DFT results

Compound, Space group, Theory, Remark, Calculated E_g [eV], measured
triclinic HfBaSe3, No. 2, HSE06, -, 0.6, -
CuP2, P21/c, DD-r2SCANH with spin-orbit coupling, -, 1.4, band gap = 1.55 eV (optical absorption edge at room temperature)
monoclinic FeZnLuO4, No. 11, HSE06, -, 3.9, -
orthorhombic In2Ba3Sb4, No. 58, HSE06, -, 0.5, -
hexagonal ZrO, No. 189, r2SCAN, -, 0.0, -
K16Na16(TeSO2)(TeO3)15, P1, r2SCAN, -, 3.7, -
GdO(NO3), Cmme, HSE06, -, 4.6, -
ZrSb, P63/mmc, r2SCAN, -, 0.0, -
cubic RuSeS, No. 198, DD-r2SCANH with spin-orbit coupling, -, 1.0, -
Sc2SnSb, Cmcm, r2SCAN+rVV10, -, 0.0, -
monoclinic Bi3AsSe3, No. 11, HSE06, -, 0.8, -
orthorhombic Ga2AgLu, No. 63, r2SCAN, -, 0.0, -
rhombohedral Al2Sr3O6, No. 155, an optimally tuned hybrid with spin-orbit coupling, -, 6.8, Al2Sr3O6 (Pa-3): band gap = 6.3 eV
Lu3SiC, Cmcm, r2SCAN, -, 0.0, -
monoclinic In2AgAsS2, No. 9, G0W0 with spin-orbit coupling, -, 0.9, -
tetragonal AlSmCaO4, No. 107, HSE06, 4f levels left out, 4.8, -
Ti8O9, C2/m, r2SCAN, -, 0.0, -
tetragonal Co2MgLa2, No. 127, r2SCAN, -, 0.0, -
high-temperature clinoenstatite (MgSiO3), -, DD-r2SCANH, -, 8.9, "MgSiO3 (enstatite, Pbca): band gap = 8.8 eV (300 K, normal-incidence specular reflectance)"
orthorhombic ZrCs2Se3, No. 63, HSE06, -, 2.1, -
trirutile-type Ta2NiO6, -, HSE06, -, 4.4, -
cubic In5Y3O12, No. 230, HSE06, -, 3.5, -
monoclinic Cd3TeSe2, No. 9, HSE06, -, 1.4, -
triclinic Zr15CoO32, No. 1, PBE0, -, 2.8, -
tetragonal SnBeCu2Te4, No. 121, HSE06, -, 0.3, -
orthorhombic SnZnN2, No. 26, HSE06, -, 1.3, -
triclinic PbCs2O2, No. 2, G0W0 with spin-orbit coupling, -, 3.4, -
Zr3TaFe8, P3m1, r2SCAN, -, 0.0, -
SnNiZr half-Heusler, -, HSE06, -, 0.6, "band gap = 0.5 eV (half-Heusler, single crystal, angle-resolved photoemission spectroscopy)"
tetragonal GaCa2PN4, No. 82, G0W0 with spin-orbit coupling, -, 5.4, -
rhombohedral Hf7Ca2O16, No. 148, HSE06, -, 6.0, -
tetragonal CaGeN2, No. 122, G0W0 with spin-orbit coupling, -, 4.4, -